CsGeCl3 (R3m): calculated and measured properties

Highest zone-center phonon (calculated without LO-TO splitting): measured: 237 cm⁻¹ (powder, unpolarised Raman) | calculated: DFT (PBEsol) 168.8 cm⁻¹